{"formula": "lithium cadmium tin antimonide Li₅CdSnSb", "sg": "R3m, #160", "xc": "r2SCAN+rVV10", "density [g/cm3]": 4.37, "energy of cohesion [eV per atom]": 2.48}
{"formula": "half-Heusler LiZnN", "case": "gap: HSE06, wavelength: 589, thickness: 500", "xc": "r2SCAN+rVV10 with independent particles and HSE06's gap, where absorption reaches 1 per μm", "absorption onset (α = 1 μm⁻¹) [eV]": 1.96}
{"formula": "potassium lanthanum selenide KLaSe₂", "sg": "R3̄m, #166", "xc": "DFT (PBE)", "density [g/cm3]": 4.24, "ΔE vs. competing phases [meV per atom]": -137, "energy of cohesion [eV per atom]": 4.41}
{"formula": "ordered ZrI₀.₅Br₁.₅", "sg": "P6̄m2, #187", "xc": "r2SCAN+rVV10", "density [g/cm3]": 5.77, "ΔE vs. competing phases [meV per atom]": 28, "energy of cohesion [eV per atom]": 4.35}
{"formula": "intermetallic MgCu₂Au₅", "sg": "P4/mmm, #123", "xc": "DFT (r2SCAN)", "formation enthalpy [eV per atom]": -0.23}
{"formula": "RbIF₆", "sg": "P6₃mc, #186", "xc": "DFT (PBE)", "density [g/cm3]": 1.81, "ΔE vs. competing phases [meV per atom]": -73, "energy of cohesion [eV per atom]": 3.06}
{"formula": "LaZn2", "sg": "P6/mmm", "measured": "LaZn2 (Imma): volume = 23.00 Å³/atom (diffraction)", "xc": "DFT (PBE)", "volume [A^3/atom]": 22.9}
{"formula": "TlCdI₂Cl", "sg": "Amm2, #38", "xc": "DFT (r2SCAN)", "total magnetic moment per atom [Bohr magnetons per atom]": 0.00}
{"formula": "LuMo2Al4", "sg": "I4/mmm", "xc": "DFT (r2SCAN)", "formation enthalpy [eV per atom]": -0.41}
{"formula": "CsSn₂O₃F₃", "sg": "F4̄3m, #216", "xc": "DFT (r2SCAN)", "elastic shear modulus [GPa]": 46, "Young's modulus [GPa]": 117}
{"formula": "mercury platinum iodide HgPt₂I₆", "sg": "Pc, #7", "xc": "r2SCAN+rVV10", "density [g/cm3]": 6.89, "energy of cohesion [eV per atom]": 2.59}
{"formula": "defect chalcopyrite CdAl₂S₄", "sg": "I4̄, #82", "xc": "DFT (r2SCAN)", "total magnetic moment per atom [Bohr magnetons per atom]": 0.00}
{"formula": "Ag₂TeSe₂S", "sg": "Cmc2₁, #36", "xc": "HSEsol", "total magnetic moment per atom [Bohr magnetons per atom]": 0.00}
{"formula": "lithium nitride Li₂N₃", "sg": "Pm3̄, #200", "xc": "DFT (r2SCAN)", "density [g/cm3]": 1.54, "ΔE vs. competing phases [meV per atom]": 210, "energy of cohesion [eV per atom]": 3.62, "electronic DOS g(EF) [per eV per atom]": 0.60}
{"formula": "BaSrTaMoO₆", "sg": "P6₃/mmc, #194", "xc": "DFT (r2SCAN)", "density [g/cm3]": 7.29, "ΔE vs. competing phases [meV per atom]": 39, "energy of cohesion [eV per atom]": 6.40}
{"formula": "CePO", "sg": "Cmce, #64", "xc": "r2SCAN+rVV10", "total magnetic moment per atom [Bohr magnetons per atom]": 0.00}
{"formula": "manganese chromium oxide MnCr₂O₅", "sg": "P1̄, #2", "xc": "PBE+U", "total magnetic moment per atom [Bohr magnetons per atom]": 1.12}
{"formula": "He₂NiMoF₆", "sg": "Fm3̄m, #225", "xc": "DFT (r2SCAN)", "total magnetic moment per atom [Bohr magnetons per atom]": 0.40}
{"formula": "francium indium chromium chloride Fr₄InCrCl₈", "sg": "Cmmm, #65", "xc": "r2SCAN+U", "total magnetic moment per atom [Bohr magnetons per atom]": 0.00}
{"formula": "cesium radium barium bromide Cs₂RaBaBr₆", "sg": "Fm3̄m, #225", "xc": "r2SCAN+rVV10", "density [g/cm3]": 3.68, "ΔE vs. competing phases [meV per atom]": 160, "energy of cohesion [eV per atom]": 3.62}
{"formula": "potassium manganese nitride KMnN₂", "sg": "Pnma, #62", "xc": "DFT (r2SCAN)", "formation enthalpy [eV per atom]": -0.34}
{"formula": "CaPdF4", "sg": "I4/mcm", "xc": "hybrid DFT (HSE06)", "volume [A^3/atom]": 13.7}
{"formula": "copper fluoride CuF₂", "sg": "Pca2₁, #29", "measured": "CuF2 (P21/c): density = 4.85 g/cm³, cohesive energy = 3.55 eV per atom (heats of formation)", "xc": "r2SCAN+rVV10", "density [g/cm3]": 4.98, "ΔE vs. competing phases [meV per atom]": 20, "energy of cohesion [eV per atom]": 3.80}
{"formula": "lutetium actinium chloride LuAcCl₆", "sg": "P6̄, #174", "xc": "r2SCAN+rVV10", "density [g/cm3]": 5.00, "ΔE vs. competing phases [meV per atom]": 70, "energy of cohesion [eV per atom]": 4.76}
{"formula": "rubidium ruthenium niobium oxide Rb₂RuNbO₆", "sg": "R3̄, #148", "xc": "DFT (r2SCAN)", "volume [A^3/atom]": 16.0}
{"formula": "Ni2TiSn", "sg": "Fm-3m", "measured": "formation enthalpy = -187 kJ/mol (298 K, direct reaction calorimetry)", "xc": "DFT (PBEsol)", "formation enthalpy [eV per atom]": -0.48}
{"formula": "intermetallic Y₂ScPt₃", "sg": "Immm, #71", "xc": "PBEsol, quasi-harmonic to first order", "orientationally averaged linear TEC α at room temperature (GGA-PBEsol) [ppm/K]": 10.0, "PBEsol mean coefficient of linear thermal expansion (CLTE) between 300 and 1000 K [ppm/K]": 10.4, "mode-averaged Grüneisen parameter at room temperature calculated with the PBEsol functional": 1.81}
{"formula": "W3Mn3Be2B", "sg": "P-62m", "xc": "DFT (r2SCAN)", "formation enthalpy [eV per atom]": -0.17}
{"formula": "technetium beryllium boride Tc₂Be₃B", "sg": "P6₃/mmc, #194", "xc": "DFT (r2SCAN)", "elastic shear modulus [GPa]": 161, "Young's modulus [GPa]": 399}
{"formula": "intermetallic NpAu₂", "sg": "P6/mmm, #191", "xc": "DFT (r2SCAN)", "maximum local magnetic moment [μ_B]": 3.92, "Fermi-level spin polarization magnitude [%]": 3}
{"formula": "cobalt vanadium oxide CoV₂O₄", "sg": "Fd3̄m, #227", "measured": "ordered moment = 3.05 μB (spinel, ferrimagnetic, for Co, 5 K, neutron diffraction), saturation moment per atom = 0.171 μB (spinel, 4 K)", "xc": "DFT (r2SCAN)", "maximum local magnetic moment [μ_B]": 2.35, "μ0M [T]": 0.16, "Fermi-level spin polarization magnitude [%]": 100, "lowest energy among non-FM spin configurations, referenced to FM [meV per magnetic atom]": -105}
{"formula": "strontium magnesium iron hydride SrMg₂FeH₈", "sg": "P3̄m1, #164", "case": "start: r²SCAN", "xc": "G₀W₀@r2SCAN", "lowest direct r2SCAN+G0W0 bandgap [eV]": 3.39, "minimum direct gap minus fundamental gap from G0W0 on top of r2SCAN [eV]": 0.14}